Within r2SCAN, ε-TiO (remark: doubtful: it includes the strain energy of another functional's geometry) is found to have a formation enthalpy of -2.81 eV atom⁻¹. As measured, TiO (β) has a formation enthalpy of -538.5 kJ/mol, or -2.791 eV/atom (298 K).

The (11-20) surface of HfMoN2 [P-6m2] (4.4 Å film) was studied in PBEsol, where its specific surface energy equals 2.58 J/m2.

A sheet of Ti2CTe2 [I4/mmm] (3-layer) was studied in LDA, where its vacuum work function equals 4.78 eV.

Within r2SCAN, the Cd2SSe(11-20) surface [R-3m] (4.0 Å thick) is found to have a CBM depth below vacuum of 4.21 eV.

Within PBEsol, the IrCoNiSi6(100) surface [I4mm] (5.7 Å thick) is found to have a specific surface energy of 1.68 J/m2.

A neutral Na vacancy in NaFeAs [P4/nmm] (24-atom cell) was studied in LAK (remark: doubtful: the cells may be in different spin or electronic states, so their differences needn't come from the stated change), where its total spin moment per cell equals 24.5 Bohr magnetons.

the β-Sn3N4(0001) surface (3.4 Å thick) was studied in PBEsol, where its calculated minimum direct energy gap equals 1.391 eV. When bulk Sn3N4 (Fd-3m) is measured, the band gap is 1.6 eV (powder, soft X-ray absorption and emission spectroscopy).

the GaAlO3(11-20) surface [R3c] (4.9 Å thick) was studied in PBEsol, where its CBM depth below vacuum equals 4.75 eV.